Calculations on tetragonal MgY<sub>2</sub> [P4/mmm, tetragonal] with SOGGA yield a theoretical E<sub>g</sub> of 0.00 eV.
When Bi2Se2Te (alloy, R-3m) at ambient pressure is measured, the band gap is 0.25 eV (ARPES at 10-80 K). With HSE06+D3(BJ), we obtain for skippenite (Bi2Se2Te) [R-3m] (at 3 GPa) a theoretical E<sub>g</sub> of 0.94 eV.
With HSE06 hybrid DFT, we obtain for cubic La<sub>2</sub>InGa [Fm-3m, cubic] a theoretical E<sub>g</sub> of 0.00 eV.
As measured, ZnO (wurtzite, P63mc) has a band gap of 3.37 eV (bulk). With HSE06 hybrid DFT, we obtain for ZnO [R3m] a theoretical E<sub>g</sub> of 2.50 eV.
With DFT-LDA, we obtain for MgHgZnS3 [P3m1] a theoretical E<sub>g</sub> of 0.84 eV.
Calculations on trigonal TaW<sub>3</sub>C<sub>2</sub>N<sub>2</sub> [P3m1, trigonal] with HSE06 hybrid DFT yield a theoretical E<sub>g</sub> of 0.00 eV.
With HSE03, we obtain for tetragonal BaSr<sub>2</sub>Ca<sub>2</sub>Mg [I-4m2, tetragonal] a theoretical E<sub>g</sub> of 0.00 eV.
Calculations on orthorhombic AlGa<sub>3</sub>C<sub>2</sub>O<sub>2</sub> [Fmm2, orthorhombic] with HSE06 hybrid DFT yield a theoretical E<sub>g</sub> of 1.80 eV.
Calculations on orthorhombic TiRhPdAg [Pmmm, orthorhombic] with DFT (PBEsol) yield a theoretical E<sub>g</sub> of 0.00 eV.
With HSE06 hybrid DFT, we obtain for RuNiCu [P4mm] (on the lattice of CoNiCu) a theoretical E<sub>g</sub> of 0.00 eV.
Calculations on Ge7Si [Cm] with HSE06 hybrid DFT yield a theoretical E<sub>g</sub> of 0.86 eV.
Calculations on monoclinic Sr<sub>2</sub>Ca<sub>2</sub>Cd<sub>2</sub>P<sub>2</sub>BiSb [Cm, monoclinic] with CAM-B3LYP+SOC yield a theoretical E<sub>g</sub> of 3.06 eV.
Calculations on SrTe3 [P4/mbm] with HSE06 hybrid DFT (remark: doubtful: the cell's symmetry or starting geometry may have kept it from a lower structure) yield a theoretical E<sub>g</sub> of 1.20 eV.
Calculations on ScHfPtZn [P4mm] with HSE06 hybrid DFT yield a theoretical E<sub>g</sub> of 0.00 eV.
Calculations on hexagonal BaRh<sub>6</sub>Si<sub>4</sub> [P-6m2, hexagonal] with BLYP yield a theoretical E<sub>g</sub> of 0.00 eV.
Calculations on CdZn3Se2STe [Cm] with HSE12 yield a theoretical E<sub>g</sub> of 2.13 eV.